How well do first-principles methods describe LiP5 (Pna21)?

Volume. Calculations give 19.32 Å³/atom with DFT (r2SCAN), 19.38 Å³/atom with DFT (PBE), 17.59 Å³/atom with HSE06+D3, 18.99 Å³/atom with MACE-MPA-0 (machine-learned potential) and 18.24 Å³/atom with PET-OMAD-S (machine-learned potential). Measurements give 18.74 Å³/atom (diffraction).